DFT-r2SCAN predicts that Hf5Os4Co (P4/mmm) (+3% biaxial strain in the (001) plane, other dimensions held) (remark: doubtful) has a density of states within about 0.2 eV of the Fermi level of 0.298 states/eV per atom. DFT-PBEsol gives SmScSi (I4/mmm) (-1.2% biaxial strain in the (100) plane) a volume of 23.2 Å³ per atom. As measured, unstrained SmScSi (I4/mmm) has a volume of 23.48 Å³/atom (diffraction). DFT-r2SCAN predicts that Cu2GaBSe4 (Ama2) has a formation energy of -0.33 eV per atom. DFT-PBEsol gives ordered Mn2Ga0.5Al0.5N (P-6m2, #187) (in the unit cell of Ti4GaAlN2) a density of states within about 0.2 eV of the Fermi level of 0.816 states/eV per atom, a spin polarisation near the Fermi level of -26.30 % and a largest spin moment on one atom of 2.263 μB.